Simulation summary

Calculations on LiZrCu4 in No. 216 with MS0 yield an atomic volume of 13.5 Å³ per atom. Calculations on SnHgS2 in No. 164 with r²SCAN yield an atomic volume of 26.7 Å³ per atom. With SG4, we obtain for cadmium metavanadate (CdV2O6) in No. 38 an atomic volume of 17.3 Å³ per atom. As measured, CdV2O6 (C2/m) has a volume of 12.01 Å³/atom (diffraction). With r²SCAN, we obtain for CaP4 in P21/c an atomic volume of 23.2 Å³ per atom. With HSE, we obtain for InGaAl3As5 in No. 8 an atomic volume of 23.9 Å³ per atom. Calculations on KAuSe in No. 63 with r²SCAN yield an atomic volume of 30.0 Å³ per atom. In the lab, it shows a volume of 29.27 Å³/atom (diffraction). Calculations on ordered Al0.25In0.75N in No. 38 with r2SCAN+D3(BJ) yield an atomic volume of 14.7 Å³ per atom. Calculations on Sn6Te4S5 in No. 1 with rev-vdW-DF2 yield an atomic volume of 27.3 Å³ per atom.